C<sub>6</sub>H<sub>2</sub>B<sub>2</sub>Cl<sub>2</sub>O<sub>4</sub> [P-1]
functional: DFT (LDA)
average volume per atom: 11.8 Å³ per atom
measured: volume 13.04 Å³/atom (100 K, diffraction)

Ag<sub>2</sub>InAsS<sub>4</sub> [I-4]
functional: DFT-PBEsol
average volume per atom: 23.8 Å³ per atom

CaMg5Se6 [C2/m], +0.8% biaxial strain in the (100) plane
functional: DFT-PBEsol
average volume per atom: 21.3 Å³ per atom

K2SnBr6 [I4/m]
functional: LAK
average volume per atom: 32.8 Å³ per atom

Rb<sub>2</sub>PtBrCl<sub>2</sub>I [Amm2]
functional: DFT-r2SCAN
average volume per atom: 35.8 Å³ per atom

skutterudite CeRu4Sb12
functional: r2SCAN+rVV10
average volume per atom: 23.6 Å³ per atom

HfSnPt<sub>2</sub>Se<sub>8</sub> [C2/m]
functional: rev-vdW-DF2
average volume per atom: 23.2 Å³ per atom

MgLa<sub>3</sub>N [Pmmm], biaxially strained by -3% in the (010) plane
functional: DFT-r2SCAN
average volume per atom: 27.0 Å³ per atom

Co<sub>3</sub>Cu<sub>2</sub>AgSb<sub>6</sub> [R-3]
functional: PET-OMat-S (machine-learned potential)
average volume per atom: 19.0 Å³ per atom

W<sub>4</sub>Te<sub>7</sub>S [Pm], biaxially strained by -0.75% in the (001) plane
functional: r2SCAN+D3(BJ)
average volume per atom: 24.9 Å³ per atom

Au<sub>3</sub>CoSn<sub>3</sub> [R-3]
functional: DFT-r2SCAN
average volume per atom: 20.3 Å³ per atom

cubic SrTaO<sub>3</sub>
functional: rMS-RPBEl
average volume per atom: 13.4 Å³ per atom

La<sub>2</sub>Rh<sub>4</sub>CuBi<sub>3</sub> [P-4m2]
functional: DFT-r2SCAN
average volume per atom: 22.0 Å³ per atom

InGaN<sub>2</sub> [R-3m]
functional: DFT-r2SCAN
average volume per atom: 11.0 Å³ per atom

C<sub>18</sub>H<sub>4</sub>F<sub>4</sub>N<sub>4</sub>S<sub>4</sub> [P-1], under 1 GPa
functional: CHGNet 0.3.0+D3(BJ) (machine-learned potential)
remark: doubtful: it relaxed to a cell whose proportions differ from the given one's by over 8%
average volume per atom: 10.8 Å³ per atom
measured: C18H4F4N4S4 (P-1) at ambient pressure: volume 12.15 Å³/atom (93 K, diffraction)

Ti<sub>4</sub>InN<sub>2</sub>S [P-6m2], biaxially strained by -1.2% in the (11-20) plane
functional: DFT-r2SCAN
average volume per atom: 13.0 Å³ per atom

InGa<sub>6</sub>P<sub>4</sub>Sb<sub>3</sub> [Cm], +0.5% strain applied along the [010] axis
functional: DFT-PBEsol
average volume per atom: 24.1 Å³ per atom

C5H4F2OS2 [C2/c], +1% biaxial strain in the (100) plane
functional: r2SCAN+rVV10
average volume per atom: 12.7 Å³ per atom

FePtNi<sub>14</sub> [Amm2], biaxially strained by -2.25% in the (100) plane
functional: MACE-MPA-0 (machine-learned potential)
average volume per atom: 11.0 Å³ per atom

In<sub>3</sub>AlP<sub>2</sub>Sb<sub>2</sub> [Amm2], +1% strain applied along the [100] axis
functional: DFT-r2SCAN
average volume per atom: 28.9 Å³ per atom

La<sub>4</sub>CuO<sub>7</sub> [C2/m]
functional: DFT-PBEsol
average volume per atom: 14.8 Å³ per atom

HfZrPd<sub>6</sub> [P4/mmm]
functional: DFT-PBEsol
average volume per atom: 15.6 Å³ per atom

RbHgBr3 [Pm-3m]
functional: PET-OMAD-S (machine-learned potential)
average volume per atom: 33.4 Å³ per atom

A15 Nb<sub>3</sub>Rh
functional: DFT (LDA)
average volume per atom: 16.3 Å³ per atom
measured: volume 16.73 Å³/atom (diffraction)

LaAlSiO [P63mc], at 5 GPa
functional: DFT-HSE06
average volume per atom: 18.7 Å³ per atom

C<sub>18</sub>H<sub>4</sub>I<sub>4</sub>N<sub>4</sub>S<sub>4</sub> [P-1]
functional: r2SCAN+rVV10
average volume per atom: 15.7 Å³ per atom

La4NiO8 [Cmmm], -1% uniaxial strain along [001]
functional: DFT-r2SCAN
average volume per atom: 13.7 Å³ per atom

Y<sub>3</sub>ZnGa<sub>2</sub> [I4/mmm], biaxially strained by +1.5% in the (001) plane
functional: DFT-r2SCAN
average volume per atom: 22.9 Å³ per atom

UIr2 [Fd-3m]
functional: DFT-r2SCAN
remark: doubtful
average volume per atom: 17.8 Å³ per atom
measured: volume 17.64 Å³/atom (diffraction)

AlB2-type ZrB<sub>2</sub>, -3% strain applied along the [1-100] axis
functional: HSEsol
average volume per atom: 9.8 Å³ per atom
measured: unstrained ZrB2 (P6/mmm): volume 10.18 Å³/atom (diffraction)

BaSbO<sub>3</sub> [C2/m]
functional: SevenNet-l3i5 (machine-learned potential)
average volume per atom: 15.8 Å³ per atom

Ge<sub>2</sub>Hg<sub>2</sub>STe<sub>3</sub> [P4/mmm]
functional: vdW-DF2
average volume per atom: 31.6 Å³ per atom